Computed values

formula  space group  case  theory  remark  result  measured
SrZnOTe  P6$_{3}$mc, #186  start: r²SCAN  G0W0 from r²SCAN  -  least direct gap by G0W0 from r2SCAN 3.39 eV; excess of the least direct gap over the band gap by G0W0 from r2SCAN 0.00 eV  -
GdSnTe  P4/nmm, #129  -  r²SCAN+rVV10  without scattering by electrons or spins; metallic, and in good metals electrons carry most of the heat; the lattice part leaves out scattering by electrons, so may be too high  lattice thermal conductivity along a at 300 K by the Boltzmann equation in r2SCAN 6.15 W/(m K); lattice thermal conductivity along b at 300 K by the Boltzmann equation in r2SCAN 6.15 W/(m K); lattice thermal conductivity along c at 300 K by the Boltzmann equation in r2SCAN 2.77 W/(m K); mean lattice thermal conductivity with one isotope of each element at 300 K by the Boltzmann equation in r2SCAN 5.15 W/(m K); lattice thermal conductivity in its best direction at 300 K by the Boltzmann equation in r2SCAN 6.15 W/(m K)  -
CaHgCd$_{2}$Se$_{4}$  I-42m, #121  -  r²SCAN+rVV10  -  volume 30.1 Å³/atom  -
Sc$_{3}$Hf$_{2}$Sb$_{3}$  P6$_{3}$/mcm, #193  -  the Boltzmann equation for a metal (on r²SCAN's electron-phonon coupling, with PBEsol's spin-orbit correction)  -  mean free path of electrons at 300 K 7.3 nm; phonon-limited resistivity at 300 K 31.07 μΩ cm; resistivity at 300 K of a square wire 8 nm wide in r2SCAN, with any correction for spin-orbit coupling 28.0 μΩ cm; Drude lifetime of the electrons at 300 K in r2SCAN, with any correction for spin-orbit coupling 15.5 fs; ratio of the highest to the lowest resistivity by direction in r2SCAN, with any correction for spin-orbit coupling 2.17; phonon-limited resistivity at 300 K along the best direction in r2SCAN, with any correction for spin-orbit coupling 19.89 μΩ cm  -
HfZrS6  Pm  -  rev-vdW-DF2  -  density 4.67 g/cm³; energy above competing phases 0 meV/atom  -
AlSe  P63/mmc  -  AMSET without the carriers' screening of phonons (r²SCAN's bands fitted to HSE06's, with spin-orbit coupling)  -  share of polar phonons in the pure crystal's scattering of holes at 600 K 79 %; ratio of the best axis's peak power factor with holes at 600 K by AMSET to the worst axis's at that doping 5.2; peak power factor with holes at 600 K by AMSET along the best axis 17.0 μW/(cm K²); conductivity with 10¹⁹ holes per cm³ at 600 K by AMSET 28 S/cm; mobility with 10¹⁹ holes per cm³ at 600 K by AMSET 17 cm²/(V s)  -
MgHfPd  P4/nmm, #129  compare: mixture  RPBE  -  volume in RPBE 19.41 Å³ per atom; formation energy in RPBE -0.522 eV per atom  -
MgHf$_{3}$N$_{4}$  Pm-3m, #221  -  r²SCAN, for the best-conducting or the mean polarisation  -  energy of the lowest plasmon for the best-conducting or the mean polarisation 2.74 eV  -
cubic CsFeO$_{2}$  -  -  r²SCAN+U  -  formation energy -1.76 eV/atom  -
Nd3Mg3AgCd2  P-62m  -  r2SCAN  4f moments left out; the magnetic order is undecided  magnetic moment 0.18 μB/atom  -
BaCrO4  Pnma  gap: HSE06, wavelength: 589, thickness: 500  r²SCAN with independent particles and HSE06's gap  -  spread of the onset of absorption between polarisations 0.07 eV; absorption coefficient at 589 nm 0.00 per μm; limiting solar efficiency of a film 500 nm thick 0.0 %; electronic permittivity by independent particles 4.09; Abbe number 20.6  -
BaSb2O6  P-31m  -  r²SCAN+rVV10  -  shear modulus 44 GPa; Young's modulus 116 GPa  -
VSeBr  I-4m2  -  HSE06  -  computed least direct gap 1.50 eV  -
pseudowollastonite-type SrGeO$_{3}$  C2/c, #15  -  r²SCANh, of the electrons alone, at long wavelengths  -  birefringence 0.069; refractive index 1.671  -
lakargiite (CaZrO$_{3}$)  -  -  strained cells' stresses (r²SCAN)  -  longitudinal modulus, as AMSET was given it 288 GPa  -
Fe$_{4}$Pt$_{5}$  I4/mmm, #139  -  r2SCAN  the magnetic order is undecided  magnetic moment 1.66 μB/atom  -
TiTa$_{3}$N$_{4}$  Pm-3m, #221  -  r2SCAN  -  volume 10.4 Å³/atom  -
Al5Sb3Te3  Cm  temperature: 300  r2SCAN  -  lattice thermal conductivity in its best direction at 300 K by the Boltzmann equation in r2SCAN 11.40 W/(m K); mean lattice thermal conductivity with one isotope of each element at 300 K by the Boltzmann equation in r2SCAN 10.64 W/(m K); share of the heat-carrying phonons' scattering that is by four-phonon collisions at 300 K by the Boltzmann equation in r2SCAN 10.0 %; free path beyond which half of the heat is carried at 300 K by the Boltzmann equation in r2SCAN 121.7 nm; lattice thermal conductivity along a at 300 K by the Boltzmann equation in r2SCAN 11.10 W/(m K); lattice thermal conductivity along b at 300 K by the Boltzmann equation in r2SCAN 9.20 W/(m K)  -
orthorhombic perovskite LaYO$_{3}$  -  -  r²SCAN+rVV10  -  density 6.05 g/cm³; energy above competing phases 12 meV/atom; cohesive energy 7.24 eV/atom  -
ordered Hf$_{0.8}$Zr$_{0.2}$N  I4/m, #87  -  PBEsol  -  shear modulus 165 GPa; Young's modulus 413 GPa  -
N$_{3}$H  Cc, #9  -  r²SCAN+rVV10  -  density 1.56 g/cm³; energy above competing phases 549 meV/atom; cohesive energy 3.79 eV/atom  -
LiCu$_{2}$O$_{2}$  Pnma, #62  -  r²SCAN+rVV10  -  largest atomic moment 0.61 μB; magnetisation 0.00 T; lead of parallel spins over the best other order -6 meV per magnetic atom  ordered moment = 0.85 μB (orthorhombic, for Cu, NMR and neutron diffraction)
YNiC2  Amm2  -  PBEsol  -  volume 11.8 Å³/atom  -
B4 ZnO  -  -  PBEsol  -  bulk modulus 145 GPa  bulk modulus = 144 GPa (wurtzite, single crystal, average computed from measured stiffnesses)